{"formula": "Zr6GeSb2", "sg": "P-6, no. 174", "xc": "PET-MAD-S 1.6 (machine-learned potential)", "cell volume per atom [Å3/atom]": 22.1}
{"formula": "D022 NbPd3", "sg": "I4/mmm", "case": "-2.4% biaxial strain in the (001) plane", "xc": "r2SCAN", "cell volume per atom [Å3/atom]": 15.0, "expt.": "unstrained NbPd3 (I4/mmm): volume 15.01 Å³/atom (diffraction)"}
{"formula": "ordered In0.5Ga0.5Sb", "sg": "P-4m2, no. 115", "xc": "OFR2", "cell volume per atom [Å3/atom]": 25.2}
{"formula": "AuAgPb4O6", "sg": "Cmcm, no. 63", "case": "at 20 GPa", "xc": "PET-OMAD-S (machine-learned potential)", "cell volume per atom [Å3/atom]": 13.6}
{"formula": "C12H9NOS2", "sg": "P21/c, no. 14", "case": "at 2 GPa", "xc": "LDA", "remark": "doubtful: the cell isn't fully relaxed", "cell volume per atom [Å3/atom]": 9.0, "expt.": "C12H9NOS2 (P21/c) at ambient pressure: volume 11.04 Å³/atom (100 K, diffraction)"}
{"formula": "AuLaBa2", "sg": "Pmmn, no. 59", "xc": "PBEsol", "cell volume per atom [Å3/atom]": 41.6}
{"formula": "Bi2WO6", "sg": "C2/m", "xc": "PET-OMat-S (machine-learned potential)", "cell volume per atom [Å3/atom]": 14.4, "expt.": "volume 14.40 Å³/atom (diffraction)"}
{"formula": "CuGe2P3", "sg": "Cc, no. 9", "xc": "r2SCAN", "cell volume per atom [Å3/atom]": 19.1}
{"formula": "HgLi2GeS2Se2", "sg": "Fmm2, no. 42", "case": "(001)-plane biaxial strain: +1%", "xc": "HSE06", "cell volume per atom [Å3/atom]": 23.1}
{"formula": "Hf7AlC2N2", "sg": "Pmm2", "case": "+3% biaxial strain in the (001) plane", "xc": "PBEsol", "cell volume per atom [Å3/atom]": 15.6}
{"formula": "HgPb3Se2Te2", "sg": "Cmmm", "case": "-2.4% biaxial strain in the (010) plane", "xc": "SevenNet-l3i5 (machine-learned potential)", "cell volume per atom [Å3/atom]": 30.2}
{"formula": "GaMn3Hf2", "sg": "R-3m, no. 166", "xc": "PET-OMat-S (machine-learned potential)", "cell volume per atom [Å3/atom]": 14.6}